Simulation summary

We ran TASK on a Sb-for-Se substitution (Sb_{Se}) (next to 1 Si and 1 Sn) in SnGe2SiSe8 in P2, #3 (1/16 substitution) and found that its theoretical widest gap near the Fermi level is 1.431 eV and its theoretical gap between filled and empty levels is 1.431 eV. When an In-for-Mg substitution (In_{Mg}) (site 3 of 3) in Mg5ZnO6 in R3, #146 (1/20 substitution) is calculated with hybrid DFT (HSE06), the theoretical widest gap near the Fermi level is 3.913 eV and the theoretical gap between filled and empty levels is 0.000 eV. We ran DD-RSH-CAM on Cd substituting for In in InPO4 in I41/amd (1 in 6) and found that its theoretical widest gap near the Fermi level is 5.216 eV, its theoretical gap between filled and empty levels is 0.000 eV, its net spin moment of the cell is 1 μB and its largest spin moment on one atom is 0.190 μB. In experiments on undoped InPO4 (Cmcm), the band gap is 3.8 eV. When MgCdHg2Te4 in R3m, #160 is calculated with HISS+SOC, the theoretical widest gap near the Fermi level is 0.740 eV and the theoretical gap between filled and empty levels is 0.740 eV. We ran AM05 on a neutral Ga vacancy defect (Vac_{Ga}) in GaTaO4 in Pnc2, #30 (24-site supercell) and found that its theoretical widest gap near the Fermi level is 2.897 eV and its theoretical gap between filled and empty levels is 0.000 eV. Experiment gives undoped GaTaO4 (P2/c) a band gap of 4.61 eV (powder, diffuse reflectance). When Pb substituting for As in CdAs2 in I4122 (1 in 16) is calculated with r²SCANh (remark: doubtful: a hybrid seldom loses a moment, so this one has probably kept a false state from its start), the theoretical widest gap near the Fermi level is 0.214 eV, the theoretical gap between filled and empty levels is 0.000 eV, the net spin moment of the cell is 0.000 μB and the largest spin moment on one atom is 0.000 μB. When undoped CdAs2 (I4122) is measured, the band gap is 1.0 eV (approximate value, crystalline). We ran DFT (r2SCAN) on Cd substituting for V in MgV2O5 in Cmcm (12.5% Cd) and found that its theoretical widest gap near the Fermi level is 0.791 eV and its theoretical gap between filled and empty levels is 0.000 eV. When Cl substituting for S in Li2CuAsS4 in I-42m (1 in 20) is calculated with DFT (r2SCAN) (remark: doubtful), the theoretical widest gap near the Fermi level is 0.707 eV.